How well do first-principles methods describe RbGaBP2O8(OH) (P21/c)?

Volume
- calculated, DFT-r2SCAN: 12.17 Å³/atom
- lab: 12.10 Å³/atom (295 K, diffraction)